{"formula": "SnGe5C6", "sg": "Cm", "xc": "WC", "remark": "doubtful: it includes the strain energy of another functional's geometry", "formation energy [eV per atom]": 0.47}
{"formula": "LiBiO3", "sg": "R-3", "xc": "r²SCAN", "formation energy [eV per atom]": -1.29}
{"formula": "tetradymite-type Sb2SeTe2", "xc": "DFT-LDA", "remark": "doubtful: it includes the strain energy of another functional's geometry", "formation energy [eV per atom]": -0.18}
{"formula": "ordered In0.5Ga0.5Se", "sg": "P-3m1", "case": "two-dimensional structure, 1 monolayer", "xc": "PBE+D3(BJ)", "formation energy [eV per atom]": -0.43}
{"formula": "MgZn2Cd3O6", "sg": "P3m1", "xc": "r²SCAN", "remark": "doubtful: it includes the strain energy of another functional's geometry", "formation energy [eV per atom]": -1.55}
{"formula": "ScGe2SbS5", "sg": "P3m1", "case": "two-dimensional structure, 1 monolayer", "xc": "PET-OMat-S (machine-learned potential)", "remark": "doubtful: it includes the strain energy of another functional's geometry", "formation energy [eV per atom]": -0.66}
{"formula": "ilmenite-type LiNbO3", "sg": "R-3", "experiment": "LiNbO3 (rhombohedral, R3c): formation enthalpy -1342 kJ/mol (powder, 298 K, oxide melt solution calorimetry with thermochemical cycle)", "xc": "SevenNet-0+D3(BJ) (machine-learned potential)", "formation energy [eV per atom]": -2.51}
{"formula": "HfTaSe2Te2", "sg": "Pm", "xc": "PET-OMAD-S (machine-learned potential)", "remark": "doubtful: it includes the strain energy of another functional's geometry", "formation energy [eV per atom]": -0.80}
{"formula": "ZrTaS2Se2", "sg": "Pm", "xc": "rev-vdW-DF2", "formation energy [eV per atom]": -1.24}
{"formula": "InB2AlP4", "sg": "Amm2", "xc": "SCAN", "remark": "doubtful: it includes the strain energy of another functional's geometry", "formation energy [eV per atom]": -0.16}
{"formula": "CuAu2", "sg": "C2/c", "xc": "PET-MAD-S 1.6 (machine-learned potential)", "formation energy [eV per atom]": 0.00}
{"formula": "BaNi2As2", "sg": "C2/m", "xc": "PET-OMat-S (machine-learned potential)", "formation energy [eV per atom]": -0.64}
{"formula": "Cd3Br5Cl", "sg": "Cm", "xc": "PBE+D3(BJ)", "formation energy [eV per atom]": -1.09}
{"formula": "GaYO3", "sg": "R-3c", "xc": "r²SCAN", "formation energy [eV per atom]": -2.95}
{"formula": "TaAsBr", "sg": "R3m", "case": "two-dimensional structure, 1 monolayer", "xc": "PBE+D3(BJ)", "formation energy [eV per atom]": -0.26}
{"formula": "LuScNi2Sb2", "sg": "R3m", "xc": "GGA-PBEsol", "formation energy [eV per atom]": -0.92}
{"formula": "WTi3C4", "sg": "R-3m", "xc": "GGA-PBE", "remark": "doubtful: it includes the strain energy of another functional's geometry", "formation energy [eV per atom]": -0.72}
{"formula": "anatase-type ZrO2", "experiment": "ZrO2 (α, monoclinic, P21/c): formation enthalpy -263.04 kcal/mol (single crystal, 298.15 K)", "xc": "SevenNet-0+D3(BJ) (machine-learned potential)", "formation energy [eV per atom]": -3.37}
{"formula": "AuCuSn2", "sg": "Imm2", "xc": "GGA-PBEsol", "formation energy [eV per atom]": -0.14}
{"formula": "ordered Ta0.25Nb0.75C", "sg": "Pm-3m", "xc": "r²SCAN", "formation energy [eV per atom]": -0.71}
{"formula": "CsCl-type LiAg", "sg": "Pm-3m", "xc": "PET-OMat-S (machine-learned potential)", "formation energy [eV per atom]": -0.23}
{"formula": "Pb2SnHfO6", "sg": "P4mm", "xc": "GGA-PBE", "formation energy [eV per atom]": -2.02}
{"formula": "HfZrTi2Ge4Si4", "sg": "C2", "xc": "GGA-PBEsol", "formation energy [eV per atom]": -0.57}
{"formula": "Bi4Sb4SeSTe10", "sg": "P1", "xc": "PBEsol+D3(BJ)", "formation energy [eV per atom]": -0.19}
{"formula": "Ga2Al2Sb3As", "sg": "Fmm2", "xc": "GGA-PBE", "formation energy [eV per atom]": -0.22}
{"formula": "orthorhombic Ba2SiO4", "sg": "Pnma", "experiment": "formation enthalpy -2284.9 kJ/mol (298 K)", "xc": "optB86b-vdW", "remark": "doubtful: it includes the strain energy of another functional's geometry", "formation energy [eV per atom]": -3.20}
{"formula": "galena (PbS)", "sg": "Fm-3m", "experiment": "formation enthalpy -100.4 kJ/mol, or -0.5203 eV/atom (298 K)", "xc": "r²SCAN", "remark": "doubtful: it includes the strain energy of another functional's geometry", "formation energy [eV per atom]": -0.67}
{"formula": "In2SeS", "sg": "Pm", "case": "sheet, 1 layer", "xc": "SCAN", "remark": "doubtful: it includes the strain energy of another functional's geometry", "formation energy [eV per atom]": -0.65}
{"formula": "NaLiMn2S4", "sg": "Pmm2", "xc": "GGA-PBE", "remark": "not the ground state", "formation energy [eV per atom]": -0.82}
{"formula": "Li3BN2", "sg": "I41/amd", "experiment": "Li3BN2 (P42/mnm): formation enthalpy -534.5 kJ/mol (high-temperature oxide melt drop solution calorimetry)", "xc": "r²SCAN", "remark": "doubtful: it includes the strain energy of another functional's geometry", "formation energy [eV per atom]": -0.93}
{"formula": "YScP2O8", "sg": "I-4m2", "xc": "GGA-PBE", "remark": "doubtful: it includes the strain energy of another functional's geometry", "formation energy [eV per atom]": -2.93}
{"formula": "HfTaTe4", "sg": "P2/m", "case": "two-dimensional structure, 1 monolayer", "xc": "rev-vdW-DF2", "formation energy [eV per atom]": -0.44}